Calculations on Mg2Cd3ZnTe6 (C222, orthorhombic) with GGA-PBEsol yield a mean atomic volume of 32.8 Å³ per atom.
With optB88-vdW, we obtain for Ca2IrZn6 (P-3m1) a mean atomic volume of 17.9 Å³ per atom.
Calculations on Mg2LaAs2 (P-3m1, trigonal) with OFR2 yield a mean atomic volume of 23.5 Å³ per atom.
With r²SCAN, we obtain for Ba3Sr4O7 (Immm, orthorhombic) (uniaxial [001] strain of -2.4%) a mean atomic volume of 18.8 Å³ per atom.
Calculations on Y2LuAlO (P4/mmm, tetragonal) with MACE-MPA-0 (machine-learned potential) yield a mean atomic volume of 21.1 Å³ per atom.
With r²SCAN, we obtain for CSi7 (Pmm2, orthorhombic) a mean atomic volume of 17.3 Å³ per atom.
With r2SCAN-L, we obtain for CuSnBi (P63mc, hexagonal) (P = 2 GPa) a mean atomic volume of 24.2 Å³ per atom.
Calculations on K4Pt2S2TeSe (Cm, monoclinic) with HSE yield a mean atomic volume of 27.4 Å³ per atom.
Calculations on Li2PdF3Br (Amm2) with SevenNet-0 (machine-learned potential) yield a mean atomic volume of 15.2 Å³ per atom.
With PET-OMAD-S (machine-learned potential), we obtain for NaLiClBr (Pmm2) a mean atomic volume of 26.7 Å³ per atom.
With GGA-PBEsol, we obtain for PbCd4Te5 (Imm2, orthorhombic) a mean atomic volume of 36.4 Å³ per atom.
Calculations on BaFCl (P-6m2) with LDA yield a mean atomic volume of 23.0 Å³ per atom. Experiment gives BaFCl (P4/nmm) a volume of 23.56 Å³/atom (diffraction).
With GGA-PBEsol, we obtain for MoCu2Al (P4/mmm, tetragonal) a mean atomic volume of 13.1 Å³ per atom.
Calculations on Rb2AuBr (R-3m, rhombohedral) with SevenNet-l3i5 (machine-learned potential) yield a mean atomic volume of 44.6 Å³ per atom.
With HSE, we obtain for MoNi3 (R-3m, rhombohedral) (remark: doubtful: the cell isn't fully relaxed) a mean atomic volume of 12.3 Å³ per atom. In experiments on MoNi3 (Pmmn), the volume is 11.90 Å³/atom (diffraction).
With SG4, we obtain for ordered Mg0.2Cd0.8Te (R3m, rhombohedral) (uniaxial [1-100] strain of +1.5%) a mean atomic volume of 34.2 Å³ per atom.
Calculations on Ti3MoSi2 (P4/mmm, tetragonal) with GGA-PBEsol yield a mean atomic volume of 14.7 Å³ per atom.
With PET-OMAD-S (machine-learned potential), we obtain for Ag2CuAsTe4 (I-4) (-1% biaxial strain in the (110) plane) a mean atomic volume of 28.7 Å³ per atom.
With r²SCAN, we obtain for SrI2 (P-62m, hexagonal) a mean atomic volume of 38.6 Å³ per atom. In experiments on SrI2 (Pbca), the volume is 41.18 Å³/atom (diffraction).
With GGA-PBEsol, we obtain for ErPtBi (F-43m, cubic) (-1% isotropic strain within the (001) plane) a mean atomic volume of 24.3 Å³ per atom.
Calculations on Sr2SnO4 (Cmce, orthorhombic) with r2SCAN+D3(BJ) yield a mean atomic volume of 14.7 Å³ per atom.
With GGA-PBEsol, we obtain for Sn2Ge3S2Se3 (R3m) (-0.75% uniaxial strain along [0001]) (remark: doubtful: it relaxed to a cell whose proportions differ from the given one's by over 8%) a mean atomic volume of 22.4 Å³ per atom.
Calculations on Ag2BiGaSe4 (I-4, tetragonal) with r²SCAN yield a mean atomic volume of 28.3 Å³ per atom.
With LDA, we obtain for PbSn2S3 (Immm) a mean atomic volume of 23.8 Å³ per atom.
With LDA, we obtain for TiRhP (F-43m, cubic) a mean atomic volume of 15.1 Å³ per atom.
Calculations on BaBi (P-6m2, hexagonal) with r2SCAN+D3(BJ) yield a mean atomic volume of 45.2 Å³ per atom.
With GGA-PBEsol, we obtain for A15 Cr3Pt (Pm-3n) (at 1.5 GPa) a mean atomic volume of 12.2 Å³ per atom. Experimentally, Cr3Pt (Pm-3n) at ambient pressure has a volume of 13.03 Å³/atom (diffraction).
With rMS-RPBEl, we obtain for NbRu2Al (Fm-3m) (-0.8% uniaxial strain along [001]) a mean atomic volume of 14.5 Å³ per atom. Experimentally, unstrained NbRu2Al (Fm-3m) has a volume of 14.43 Å³/atom (diffraction).
With r²SCAN, we obtain for Ba3HfZrTiO9 (P3m1, trigonal) a mean atomic volume of 14.0 Å³ per atom.
With SCC-DFTB (tight binding), we obtain for BC8 Si (+0.5% isotropic strain within the (110) plane) a mean atomic volume of 18.6 Å³ per atom. In the lab, unstrained Si (Ia-3) shows a volume of 18.26 Å³/atom (diffraction).
Calculations on Ag3Al (P-6m2, hexagonal) with r²SCAN yield a mean atomic volume of 16.8 Å³ per atom.
Calculations on Ga3Al3P4As2 (P3m1, trigonal) with WC yield a mean atomic volume of 21.1 Å³ per atom.